First-principles data

monoclinic CuHg$_{2}$InTe$_{4}$ (Cm, no. 8), +3.6% (010) biaxial strain by vdW-DF → calculated E$_{g}$ 0.00 eV
monoclinic MgGa$_{2}$S$_{2}$Te$_{2}$ (C2, no. 5) by r²SCAN → calculated E$_{g}$ 2.08 eV
orthorhombic ZrGeO$_{4}$ (Cmmm, no. 65) by HSE → calculated E$_{g}$ 3.08 eV
AlBNP (Pmc21), +3% biaxial strain in the (001) plane, other dimensions held by HSE12s → calculated E$_{g}$ 1.29 eV
tetragonal Cu$_{2}$TlAlS$_{4}$ (I$\bar{4}$, no. 82) by evGW0@r2SCAN → calculated E$_{g}$ 0.69 eV
2H-VTe$_{2}$ by r²SCAN (remark: doubtful: the gap is so narrow that the bands may be crossed or inverted) → calculated E$_{g}$ 0.04 eV
tetragonal CuBS$_{2}$ (I$\bar{4}$2d, no. 122), +2% (110) biaxial strain by evGW0@r2SCAN → calculated E$_{g}$ 2.57 eV [measured: CuBS2 (I-42d): optical gap = 3.61 eV (at an unstated temperature, by diffuse reflectance, on a powder)]
trigonal In$_{2}$Ga$_{2}$AsP$_{3}$ (P3m1, no. 156) by HSE → calculated E$_{g}$ 0.84 eV
tetragonal W$_{2}$Mo$_{2}$SiGe$_{7}$ (I4mm, no. 107) by GGA-PBEsol → calculated E$_{g}$ 0.00 eV
CuAgAl2C2O2Cl8 (P1), +1.5% uniaxial strain along [010], other dimensions held by HSE06+D3(BJ) → calculated E$_{g}$ 5.44 eV
K2TlInCl8 (I-4), at 1 GPa by DD-r2SCANH → calculated E$_{g}$ 5.78 eV
rhombohedral Sc$_{4}$Al$_{3}$N$_{7}$ (R$\bar{3}$m, no. 166) by HSE → calculated E$_{g}$ 1.16 eV
tetragonal PbGe$_{4}$C (I$\bar{4}$m2, no. 119), at 3 gigapascals by HSE → calculated E$_{g}$ 0.00 eV
hexagonal Mg$_{3}$PtGa$_{3}$Ge$_{2}$ (P$\bar{6}$2m, no. 189) by LDA (VWN) → calculated E$_{g}$ 0.00 eV
tetragonal InGa$_{2}$AlP$_{4}$ (P$\bar{4}$2m, no. 111) by HSE → calculated E$_{g}$ 2.25 eV
tetragonal Sn$_{4}$Ge (I4/m, no. 87) by WC → calculated E$_{g}$ 0.00 eV